Co3 Fe2(001) slab (I4/mmm), 21.2 Å film | PBE | net spin moment 2.1 Bohr magnetons per atom
ordered ZnSe₀.₅Te₀.₅(11-20) slab (P3m1), 8.4 Å film | PBE | specific surface energy 0.2 J/m^2
Au2 Pd1 Pt12 (C2/m) | PBEsol | mixing enthalpy with respect to R-3m Pt₄Pd and R-3m Pt₄Au -3.951 meV atom⁻¹
ZrSiO4 (I41/amd), (110) surface, 4.7 Å film | PBE0@PBE | calculated energy band gap 6.6 eV; vs observed: bulk ZrSiO4 (I41/amd): band gap = 7.1 eV (estimate from synchrotron-excited luminescence spectra)
Al4 Ni1 Ti1(010) slab (Amm2), 7.8 Å film | rSCAN | density of states within about 0.2 eV of the Fermi energy 0.544 states/eV per atom
Fe2 Mn2 Nb1 Ti1 (Cmc2₁) | PET-OMat-S (machine-learned potential) | compression modulus 160 GPa
wurtzite CdTe (P63mc), (11-20) surface, 7.0 Å film | PBE+D3(BJ) (remark: doubtful: it includes the strain energy of another functional's geometry) | specific surface energy 0.3 J/m^2
Bi1 S1 Sb1 Te2 (R3m), two-dimensional (2D) nanosheet, 1 layer | PET-OMAD-S+D3(BJ) (machine-learned potential) | formation energy per atom -0.1 eV/atom
Ba1 Li2 Si1 (Pmmn), neutral missing Ba atom (v_{Ba}), 32-atom cell | PBE | density of states within about 0.4 eV of the Fermi energy 0.316 states/eV per atom
Al3As2Sb (P3m1) | r2SCAN | calculated widest band gap in the vicinity of the Fermi level 1.067 eV | calculated HOMO-LUMO gap 1.067 eV
beta-germanium nitride(0001) slab (P6₃/m), 7.7 Å film | r2SCAN (remark: doubtful: it includes the strain energy of another functional's geometry) | specific surface energy 2.3 J/m^2
SrPbO₃ (strontium plumbate) (Cmcm) | LDA (remark: doubtful: it includes the strain energy of another functional's geometry) | formation energy per atom -2.1 eV/atom; vs observed: SrPbO3 (Pnma): formation enthalpy = -949.4 kJ/mol (powder, 298.15 K, isoperibol solution calorimetry in 6M HCl)
Hf1 S2 Se2 Ti1 (P2/m), two-dimensional (2D) nanosheet, 1 layer | PBE+D3(BJ) | cleavage energy 0.5 J/m^2
C1 O2 Ti2 (I-4m2) | PBE+D3(BJ) | average volume per atom 13 Å³/atom
ScB2, (11-20) film, about 11 Å thick | LDA | work function φ 3.9 eV
Ge1 O8 Si1 Sn2 (P2/m), neutral Si-on-Ge antisite defect (Si_{Ge}), 48-atom cell | HSEsol | calculated widest band gap in the vicinity of the Fermi level 3.281 eV | calculated HOMO-LUMO gap 3.281 eV
HfSnS2Te2 (Pm) | PBEsol | density of states within about 0.2 eV of the Fermi energy 0.278 states/eV per atom
S1 Se7 Sn3 Zr1 (Cm) | r2SCAN+D3(BJ) | average distance from Se to its 3 nearest neighbors 2.712 Å | average distance from S to its 3 nearest neighbors 2.606 Å
SrZn2Sb2 (P-3m1), (11-20) surface, 9.0 Å film | PBEsol | calculated lowest direct band-gap energy E_dir 0.794 eV; vs observed: bulk SrZn2Sb2 (P-3m1): band gap = 0.27 eV (polycrystal, thermal gap from the Seebeck maximum)
HfTiSi2 (Pmn21), As substituting for Si (next to 3 Hf, 2 Si and 4 Ti), 1 in 16 | r2SCAN+SOC (remark: doubtful: it includes the strain energy of another functional's geometry) | substitution energy 0.3 eV
KAlF₄ (potassium tetrafluoroaluminate) (I-4m2), (100) surface, 14.6 Å film | HSE06@PBE | EA 2.4 eV
Cd1 Pb1 S1 Se1 (R3m), Zn substituting for Cd (Zn_{Cd}), 1 in 7 | PBEsol | substitution energy 0.2 eV
YAlO₃ (yttrium orthoaluminate) (R-3c), (11-20) surface, 10.5 Å film | PBEsol | ionisation energy 6.6 eV
LaB6 (Pm-3m), (110) surface, 14.7 Å film | PBE+D3 | density of states within about 0.2 eV of the Fermi energy 0.192 states/eV per atom
Au1 Cu1 Sn2(11-20) slab (P-3m1), 4.2 Å film | PBE | density of states within about 0.2 eV of the Fermi energy 0.558 states/eV per atom
Al4SiO8 (C2/m), (001) surface, 22.1 Å film | PBEsol | specific surface energy 1.9 J/m^2
SbAs (R3m), neutral C interstitial, 32-atom cell | PBEsol | density of states within about 0.4 eV of the Fermi energy 0.285 states/eV per atom
As3 Cl1 I2 Sn6 (C2/m), neutral missing I atom (v_{I}), 36-atom cell, from the pure elements | PET-OMAD-S (machine-learned potential) | formation enthalpy 1.7 eV
Ge1 O8 Sn1 Zr2 (P2/m) | WC (remark: doubtful: it includes the strain energy of another functional's geometry) | formation energy per atom -2.6 eV/atom
Li1 Na1 Nb1 O6 Ta1 (R3) | PBE | CBM effective mass 1.21 mₑ
PbBr₂ (lead bromide) (Cmce), two-dimensional (2D) nanosheet, 3 layers | LDA | EA 4.7 eV
MgGeO₃ (magnesium metagermanate) (C2/m), (100) surface, 21.3 Å film | LDA | EA 4.8 eV